DFT results

Formula	Symmetry	Case	Functional	Result	observed
ZrSnO4	P2/c, #13	-	AFQMC on the volume (against r2SCAN)	volume correction ΔV/V from AFQMC -1.8 %	-
half-Heusler ScPdSb	-	-	the RPA on a second structure type (on r2SCAN's orbitals)	RPA relative energy of the ZrBeSi-type structure 232 meV atom⁻¹; absolute value of ΔE_RPA relative to the ZrBeSi structure type 232 meV atom⁻¹	-
NbRhSb	F-43m, #216	-	r2SCAN meta-GGA	relative energy of the ZrBeSi-type structure 98 meV atom⁻¹	-
EuScGe	I4/mmm, #139	-	r2SCAN meta-GGA	D_calc 5.82 g/cm³; ΔE vs. competing phases 16 meV atom⁻¹; cohesive energy 4.11 eV atom⁻¹; DOS at E_F 0.34 per eV per atom	-
Rb2Au5In3	C2/m, #12	-	r2SCAN meta-GGA	D_calc 9.54 g/cm³; ΔE vs. competing phases 43 meV atom⁻¹; cohesive energy 2.90 eV atom⁻¹; DOS at E_F 0.33 per eV per atom	-
CaAl2O4	P21/m, #11	-	r2SCAN meta-GGA	cell volume per atom 10 Å³/atom	CaAl2O4 (P21/c): volume 12.73 Å³/atom (diffraction)
FeCoSi	Pnma	(013) surface	r2SCAN meta-GGA	workfunction 4.8 eV	-
TaNbO4	C2/m, #12	-	r2SCAN meta-GGA	V_avg (vs. Li, lower cutoff 0.05 V) 0.81 V; specific capacity Q for Li at potentials ≥ 0.05 V 635 mAh/g; ΔV/V (Li half-cell, discharged to 0.05 V) 62 %	-
YRh5	P6/mmm, #191	compare: mixture	RPBE	V_0 (RPBE) 17.36 Å³/atom; RPBE enthalpy of formation ΔH_f at 0 K -0.302 eV atom⁻¹	volume 16.38 Å³/atom (diffraction)
FePO4	Cmcm	u: 2.5	the RPA on the spins' coupling (on r2SCAN+U's orbitals)	energy of antiparallel relative to parallel spins in the random phase approximation -11 meV per magnetic atom	-
TiV2O4	Fd-3m, #227	-	r2SCAN+U+rVV10	computed min. direct gap 1.36 eV	-
Li2ZnSnTe4	I-4, #82	-	r2SCAN+rVV10	magnetic moment 0.0 μ_B/atom	-
KNaSO4	P3m1	-	the RPA on formation and cohesion (on r2SCAN's orbitals)	ACFDT-RPA formation energy -2.01 eV atom⁻¹	-
Zr5Sn4	P63/mcm, #193	-	r2SCAN meta-GGA	G 68 GPa; E 170 GPa	-
AlPO4	P21	-	r2SCAN meta-GGA	r2SCAN high-frequency relative permittivity 2.09	AlPO4 (P3221): electronic permittivity 2.32 (in the basal plane, optical value quoted from Weber's handbook)
Ti10FeSb5	I422, #97	-	r2SCAN meta-GGA	bulk modulus B_0 125 GPa	-
Ti3O5	C2/m, #12	-	r2SCAN+U	heat of formation -3.2 eV atom⁻¹	formation enthalpy -584 kcal/mol (298 K)
Th3As4	I-43d, #220	-	r2SCAN meta-GGA	heat of formation -1.6 eV atom⁻¹	-
FeCo2	P4/mmm	-	r2SCAN+DMFT at 600 K with a fixed double counting	DMFT magnetic-ion character of the band-edge states (lesser of the two edge values, 0 if there is no gap or a broad band defines it) 0.00 %; DMFT lasting moment m averaged over the Fe sites 2.29 μ_B	-
Ba3CaO4 (031)	Amm2, #38	-	r2SCAN meta-GGA	specific surface energy 0.5 J m-2	-
cubic perovskite CsCaH3	-	-	r2SCAN meta-GGA	magnetic moment 0.0 μ_B/atom	-
Co3Ga2B2	Cmmm	-	r2SCAN meta-GGA	magnetic moment 0.3 μ_B/atom	-
A15 Ti3Au (100)	-	-	DFT (PBEsol)	specific surface energy 2.3 J m-2	-
Y2PtSi2	C2/m, #12	-	the RPA on formation and cohesion (on r2SCAN's orbitals)	RPA cohesive energy 5.70 eV atom⁻¹; ACFDT-RPA formation energy -1.091 eV atom⁻¹	-
GaVO4	P2/c, #13	-	r2SCAN meta-GGA	cell volume per atom 10 Å³/atom	-
K3LiPb4	Cmcm, #63	-	r2SCAN meta-GGA	cell volume per atom 37 Å³/atom	-
SrBi6V4O20	P-1, #2	-	HSE06 hybrid DFT	computed energy band gap 4.2 eV	-
Ba3Ga4O9	P-1, #2	-	r2SCAN meta-GGA	bulk modulus B_0 77 GPa	-
Co2C (101)	Pnnm, #58	-	r2SCAN meta-GGA	specific surface energy 1.9 J m-2	-
suolunite (Ca2Si2O5(OH)2·H2O)	-	-	r2SCAN+rVV10	magnetic moment 0.0 μ_B/atom	-
InAlN2	Pmc21	(100) surface	r2SCAN meta-GGA	specific surface energy 1.9 J m-2	-
Mg2Pt4Si3 (041)	Cmce, #64	-	r2SCAN meta-GGA	workfunction 4.4 eV	-